ruthenium, (0001) plane strained biaxially by -1% / r2SCAN / computed E_gap: 0.00 eV [experimental value: unstrained Ru (hexagonal, P63/mmc): band gap 0 eV (a metal, no gap)]
cubic AlMn6Si [Pm-3], at the lattice parameters of Mo6AlSi / PBE / computed E_gap: 0.00 eV
tetragonal NbTaK2O6 [P4/mmm] / GW (G0W0 from PBE) / computed E_gap: 2.59 eV [experimental value: KTa0.5Nb0.5O3 (alloy): band gap 3.6 eV]
wurtzite zinc telluride [P6_3mc] / LDA / computed E_gap: 1.32 eV [experimental value: ZnTe (P63mc): band gap 2.3 eV (nanostructure, micro-photoluminescence of single nanowires at room temperature)]
tetragonal NiFe2 [I4/mmm], (001) plane strained biaxially by +1.6%, remaining dimensions unchanged / PBE / computed E_gap: 0.00 eV
trigonal PtSn2S5Se [P3m1] / GW (G0W0 from PBE) / computed E_gap: 1.12 eV
Ge2In2O5 [P-3m1] / GW (G0W0 from PBEsol) / computed E_gap: 0.57 eV
cubic ordered Ge0.5Si0.5O2 [F-43m] / GW (G0W0 from PBE) / computed E_gap: 7.60 eV
trigonal Al2YScO6 [P-3m1] / HSE06 / computed E_gap: 5.51 eV
tetragonal Ge2CO2 [I-4m2], (001) plane strained biaxially by +1%, remaining dimensions unchanged / LDA / computed E_gap: 1.38 eV
rhombohedral SnIn2ZnO6 [R-3], at the lattice parameters of ZnIn2GeO6 / PBE / computed E_gap: 1.10 eV
hexagonal Ga2CaP2 [P6_3/mmc] / PBE / computed E_gap: 0.16 eV